crystal  symmetry  system  experiment  method  result
4H-GaSe  -  -  GaSe (P63mc): band gap 3.5 eV (film, 1 layer, 77 K, scanning tunnelling spectroscopy)  HSE06+D3(BJ)  calculated band gap Eg 1.85 eV
ordered Cd0.5Zn0.5Te  Amm2, No. 38  -  -  r2SCAN meta-GGA  V/N 27.9 Å³/atom
Pt8Hf  I4/mmm, No. 139  -  -  PET-OMat-S (machine-learned potential)  formation energy from the elements -0.54 eV/atom
Cu2Ga2Sn  P-3m1  on the lattice of Rh2Ga2Sn  -  DFT-LDA  DOS within ~0.2 eV of EF 0.333 states/eV per atom
Cu2LuMg  P4/mmm, No. 123  -  -  DFT (PBEsol)  calculated band gap Eg 0.00 eV
ZrTiSe2H2Br2  R3m  -2.25% biaxial strain in the (0001) plane  -  evGW0@PBEsol  calculated lowest direct band-gap energy E_dir 3.009 eV
Ir5RuMoW  Pmm2, No. 25  -  -  mBEEF  DOS within ~0.2 eV of EF 0.589 states/eV per atom
Co2NbMoSi4  P-4m2, No. 115  -  -  DFT-LDA  DOS within ~0.2 eV of EF 0.867 states/eV per atom
Y2CoNi4Si3  P-4m2  +2% uniaxial strain along [100]  -  SOGGA  V/N 14.4 Å³/atom
RhIr3La2Ge4  P-4m2, No. 115  -  -  PET-OMat-S (machine-learned potential)  elastic stiffness coefficient c44 55.50 GPa; Poisson's ratio from the Hill-averaged bulk and shear moduli 0.349; longitudinal wave speed cL in a polycrystal 4.310 km s⁻¹; polycrystalline transverse sound velocity 2.075 km s⁻¹; Debye temperature (elastic) 260.2 K
Ir3FeHf2  Cmmm, No. 65  under uniaxial strain of +1.5% in the [001] direction, other dimensions fixed  -  HSE06 hybrid DFT  net magnetization 0.49 μB per atom
Mn6Te5S  R3, No. 146  -  -  r2SCAN+rVV10  largest atomic spin magnetic moment 4.425 Bohr magnetons
Ni2PtTe3Se3  R3, No. 146  -  -  r2SCAN+rVV10  formation energy from the elements -0.33 eV/atom
CoNiIn2  P3m1  -  -  DFT (PBEsol)  formation energy from the elements 0.37 eV/atom
MnFe3Ni12  P4/mmm  on the lattice of MnPd3Ni12  -  r2SCAN meta-GGA  average nearest-neighbour interatomic distance 2.522 angstrom; ⟨dNN⟩ (Fe site, 12-fold coordination) 2.533 angstrom
Mo2Zr2CN3  Imm2, No. 44  -  -  SevenNet-l3i5 (machine-learned potential)  formation energy from the elements -0.72 eV/atom